DFT results

Calculations on Sr₂ZrAlO₆ (Fm3̄m) with SCAN yield an electronic density of states near the Fermi level (within about 0.2 eV) of 0.455 states/eV per atom.

With PET-MAD-S 1.6 (machine-learned potential), we obtain for In₄GaSb₅ (R3m) (remark: without LO-TO splitting) a maximum zone-center phonon frequency (no LO-TO splitting) of 205 1/cm.

With r²SCAN, we obtain for Zn3TeS2 (I212121) (+1% biaxial strain in the (001) plane) (remark: without LO-TO splitting) a maximum zone-center phonon frequency (no LO-TO splitting) of 316 1/cm.

With HSE06, we obtain for PbAs2Te4 (R-3m) a computed electronic band gap of 0.77 eV.

Calculations on Cu2SiO4 (I-42d) with PBEsol+DMFT yield a highest long-lived on-site d-electron moment in the paramagnetic (PM) phase of 0.956 Bohr magnetons and a max. d-shell μ_inst of 0.981 Bohr magnetons.

With SevenNet-0+D3(BJ) (machine-learned potential), we obtain for Na₂La₂SSe₃ (P3m1) a mean atomic volume of 27.3 A^3/atom.

With HSE06, we obtain for AgAl₅ (C2/m) a computed electronic band gap of 0.00 eV.

With GW (G0W0 from r²SCAN), we obtain for Sc₂S₃ (Pbcn) a computed smallest direct gap of 2.902 eV. As measured, Sc2S3 (Fddd) has a band gap of 2.8 eV.

Calculations on VTa2B2 (P4/mbm) with PBEsol yield a bulk elastic modulus of 281 GPa.

With HSE06, we obtain for BaAl₂Te₄ (Cccm) a computed electronic band gap of 2.37 eV.

With r²SCAN, we obtain for Al₂BP₂As (P3m1) (remark: without LO-TO splitting) a maximum zone-center phonon frequency (no LO-TO splitting) of 698 1/cm.

Calculations on calcite-type ScBO₃ with PET-MAD-S 1.6 (machine-learned potential) yield a mean atomic volume of 10.0 A^3/atom. Experimentally, it has a volume of 9.93 Å³/atom (diffraction).

Calculations on NbIrCo2 (P4/mmm) (-0.8% biaxial strain in the (110) plane) with PBEsol yield a resistivity ρ at 300 K of 11.8 μΩ cm.

Calculations on Fr₃ScF₆ (I4/m) with PET-MAD-S 1.6+D3(BJ) (machine-learned potential) yield an E_form of -3.49 eV atom⁻¹.

With PBEsol, we obtain for ScLu₂AlO₆ (C2/m) an electron band mass of 0.55 m_e.

With SevenNet-l3i5 (machine-learned potential), we obtain for IrRhZnAl (F4̄3m) (-2.4% biaxial strain in the (110) plane) a mean atomic volume of 13.5 A^3/atom.